Calculated properties

PBEsol predicts that MoWTa(100) (space group Fmm2) (7.9 Å film) has an E<sub>vac</sub> − E<sub>F</sub> of 4.2 eV.
PBE predicts that NbTiO<sub>4</sub>(010) (space group Cmmm) (6.8 Å film) has an E<sub>vac</sub> − E<sub>F</sub> of 4.2 eV.
PBE gives the (100) surface of Fe5Ni (space group Cmmm) (8.1 Å film) an E<sub>vac</sub> − E<sub>F</sub> of 4.7 eV.
r2SCAN predicts that CuTi(100) (space group Pnma) (7.8 Å film) has an E<sub>vac</sub> − E<sub>F</sub> of 3.6 eV.
PBE+D3(BJ) gives a sheet of HfTiSSe3 (space group Pm) (1 layer) an E<sub>vac</sub> − E<sub>F</sub> of 5.3 eV.
LDA gives a (100)-oriented film of CuAl (about 11 Å thick) an E<sub>vac</sub> − E<sub>F</sub> of 4.8 eV.
PBE gives the (110) surface of MnFe (space group P4/mmm) (8.6 Å film) (remark: doubtful) an E<sub>vac</sub> − E<sub>F</sub> of 4.8 eV.
PBE gives ordered Ta<sub>0.5</sub>Nb<sub>0.5</sub>N(11-20) (space group P-6m2) (4.4 Å film) an E<sub>vac</sub> − E<sub>F</sub> of 4.0 eV.
HSE03 gives a (100)-oriented film of TaAsP (about 12 Å thick (on the ordered crystal's own axes), with Bi for the outermost As) (remark: doubtful: this k-mesh is coarse for a metal) an E<sub>vac</sub> − E<sub>F</sub> of 4.5 eV.
LDA predicts that a sheet of graphite (C) (space group P63/mmc) (1 layer) (remark: doubtful) has an E<sub>vac</sub> − E<sub>F</sub> of 4.5 eV. Experiment gives C (graphene, P63/mmc) a work function of 4.5 eV (monolayer, UPS).
PBEsol predicts that VMnC<sub>2</sub>(11-20) (space group P-6m2) (6.7 Å film) (remark: doubtful) has an E<sub>vac</sub> − E<sub>F</sub> of 4.3 eV.
PBE predicts that MoSiC<sub>2</sub>(11-20) (space group R3m) (9.3 Å film) has an E<sub>vac</sub> − E<sub>F</sub> of 4.6 eV.